We ran r2SCAN+D4 on β′-As2Te3 (space group No. 11) and found that its mean atomic volume is 29 Å3/atom. Measurements on As2Te3 (C2/m) find a volume of 28.25 Å³/atom (diffraction).